Calculated properties

DFT-PBEsol gives tetragonal Hf$_{2}$IrPtCu$_{2}$Al$_{2}$ [No. 115] an E$_{form}$ of -0.69 eV/atom.
DFT-r2SCAN gives rhombohedral CaAg$_{4}$P$_{2}$ [No. 166] (remark: without LO-TO splitting) a top zone-centre optical mode of 223 cm-1.
rVV10 predicts that monoclinic Sc$_{3}$BiSeTe$_{5}$ [No. 8] (-2% biaxial strain in the (100) plane) has a strain energy of 6.383 meV atom⁻¹ and an average in-plane stress (tensile positive) of -1.687 GPa.
DFT-PBEsol predicts that cubic Ta$_{7}$In [No. 225] (on the lattice of Zr7In) (remark: doubtful: the average over energy may be far from the value at the Fermi level itself, and can even change the other way) has a DOS within ~0.2 eV of E$_{F}$ of 1.362 states/eV per atom.
DFT-PBEsol gives cubic HgNi [No. 221] a cell volume per atom of 14.7 Å³/atom. When HgNi (P4/mmm) is measured, the volume is 13.98 Å³/atom (diffraction).
DFT-PBEsol gives Cs2WO4 [I-42m] (remark: without LO-TO splitting) a top zone-centre optical mode of 917 cm-1.
B3PW91 predicts that Fr2LuAgI5Br [I4mm] (remark: doubtful: it includes the strain energy of another functional's geometry) has an alloy formation enthalpy from the Fm$\bar{3}$m parent compounds Fr$_{2}$LuAgBr$_{6}$ and Fr$_{2}$LuAgI$_{6}$ of 2.900 meV atom⁻¹.
PET-OMAD-S (machine-learned potential) gives cubic BaSrAuBi [No. 216] (remark: without LO-TO splitting) a top zone-centre optical mode of 100 cm-1.
DFT-r2SCAN gives orthorhombic PbCd$_{2}$S$_{3}$ [No. 44] a lattice constant a of 4.223 Å, a unit cell dimension b of 13.29 Å, a length of lattice vector c of 6.070 Å, a theoretical density of 5.148 g/cc, an avg. NN distance r$_{NN}$ of 2.587 Å and a minimum distance from S to its nearest neighbors of 2.534 Å.
DFT-HSE06 predicts that Cs2PtH6 [Fm-3m] has a lattice constant a of 9.002 Å, a theoretical density of 4.251 g/cc and an avg. NN distance r$_{NN}$ of 1.996 Å. In the lab, it shows a = 8.95 Å.
DFT-HSE06 gives orthorhombic Zr$_{2}$WSi$_{6}$ [No. 21] (remark: without LO-TO splitting) a top zone-centre optical mode of 414 cm-1.
r2SCAN+D3(BJ) gives triclinic Li$_{6}$Br$_{2}$ICl$_{3}$ [No. 1] a theoretical bandgap energy of 5.43 eV.
DFT-PBEsol gives orthorhombic In$_{3}$PSb$_{2}$ [No. 44] a cell volume per atom of 31.3 Å³/atom.
DFT-HSE06 gives orthorhombic Y$_{2}$AgO$_{2}$ [No. 69] a DOS within ~0.4 eV of E$_{F}$ of 0.158 states/eV per atom.
MACE-MPA-0 (machine-learned potential) predicts that tetragonal V$_{4}$WRu [No. 123] has a cell volume per atom of 14.0 Å³/atom.
DFT (LDA) gives MnP-type PtSi (+1.5% biaxial strain in the (100) plane) a cell volume per atom of 15.0 Å³/atom. As measured, unstrained PtSi (Pnma) has a volume of 14.95 Å³/atom (diffraction).